Computed values

Crystal & Symmetry & System & Method & Remark & Mean atomic volume [Å^3/atom] & experiment \\
\hline
LiIn5 & P4/mmm & - & HSE & doubtful: it relaxed to a cell whose proportions differ from the given one's by over 8% & 25 & - \\
Sc$_{2}$Mn$_{2}$CoNi$_{3}$ & Fmmm & - & GGA-PBEsol & doubtful: it relaxed to a cell whose proportions differ from the given one's by over 8% & 13 & - \\
TiPt$_{2}$S$_{3}$Se$_{3}$ & Cm & - & r2SCAN+D3(BJ)-ATM & - & 21 & - \\
WCu & P6$_{3}$/mmc & - & r²SCAN & - & 15 & - \\
cesium strontium iodide (CsSrI$_{3}$) & Cmcm & - & r²SCAN & - & 49 & - \\
Sr$_{2}$CoAuN & P4/mmm & - & HSE & - & 21 & - \\
Ge$_{3}$Se$_{4}$O$_{2}$ & P1 & - & r²SCAN & - & 23 & - \\
Ti$_{3}$Pt & Pm$\bar{3}$n & under 4.5 GPa & LDA & - & 15 & Ti3Pt (Pm-3n) at ambient pressure: volume = 15.91 Å³/atom (diffraction) \\
Sr$_{3}$Ca$_{3}$SnS$_{8}$ & R$\bar{3}$m & -3% uniaxial deformation along [11$\bar{2}$0] & PET-OMAD-S (machine-learned potential) & - & 25 & - \\
KAcPb$_{2}$Se$_{4}$ & I4/mmm & - & GGA-PBEsol & - & 30 & - \\
Mo$_{2}$S$_{3}$Se & Pm & - & vdW-DF3-opt1 & - & 18 & - \\
Ba$_{3}$La$_{4}$O$_{9}$ & R$\bar{3}$ & - & r2SCAN+rVV10 & - & 20 & - \\
Ca$_{2}$Mg$_{3}$Ga & R$\bar{3}$m & - & r²SCAN & - & 26 & - \\
SrNiCl$_{6}$ & R$\bar{3}$m & - & HSE & doubtful: it relaxed to a cell whose proportions differ from the given one's by over 8% & 29 & - \\
Al$_{5}$AsSb$_{4}$ & Imm2 & - & r²SCAN & - & 28 & - \\
Li$_{2}$MgGeSe$_{3}$S & P1 & - & PET-OMAD-S (machine-learned potential) & - & 23 & - \\
CeFeGe3 & I4mm & - & LDA & - & 17 & - \\
ScMgAlO$_{4}$ & R3m & - & PET-OMAD-S (machine-learned potential) & - & 11 & - \\
r-boron nitride & R3m & biaxially strained by -1% in the (0001) plane & LDA & - & 8 & unstrained BN (F-43m): volume = 5.91 Å³/atom (diffraction) \\
Ni$_{3}$SnN & Pm$\bar{3}$m & biaxially strained by +3% in the (111) plane & HISS & - & 12 & - \\
lithium fluorosulfonate (LiSO$_{3}$F) & C2/m & biaxially strained by -0.75% in the (001) plane & rVV10 & - & 13 & unstrained LiSO3F (C2/m): volume = 13.50 Å³/atom (diffraction) \\
gallium nitride (GaN) & P4$_{2}$/mnm & - & r²SCAN & - & 12 & GaN (P63mc): volume = 11.52 Å³/atom (diffraction) \\
AgCuAl$_{6}$ & Fm$\bar{3}$m & - & PET-OMAD-S (machine-learned potential) & - & 15 & - \\
MgCdSi2As4 & I-4 & -1.2% uniaxial strain along [110] & PET-MAD-S 1.6 (machine-learned potential) & - & 24 & - \\